Simulation summary

tetragonal Fe$_2$O$_6$Sr$_3$ (I4/mmm) / LDA / spin polarisation near the Fermi level -41.94 % / largest spin moment on one atom 2.758 μB
tetragonal strontium nickel tungstate (Sr$_2$NiWO$_6$) (P4/mbm) / SCAN / spin polarisation near the Fermi level 56.27 % / largest spin moment on one atom 1.480 μB; vs measured: Sr2NiWO6 (tetragonal B-site ordered double perovskite, I4/m): ordered moment = 1.9 μB (for Ni, 1.5 K, neutron powder diffraction)
tetragonal CoFe$_3$MnNi (P4mm), +1.2% shear, axes [001] and [110] / LDA / spin polarisation near the Fermi level 2.78 % / largest spin moment on one atom 1.500 μB / energy relative to the unstrained cell 0.903 meV/atom / shear stress 2.460 GPa
hexagonal Ge$_3$Ru$_8$Si (P$\bar{6}$m2) / PBEsol / spin polarisation near the Fermi level -18.43 % / largest spin moment on one atom 0.775 μB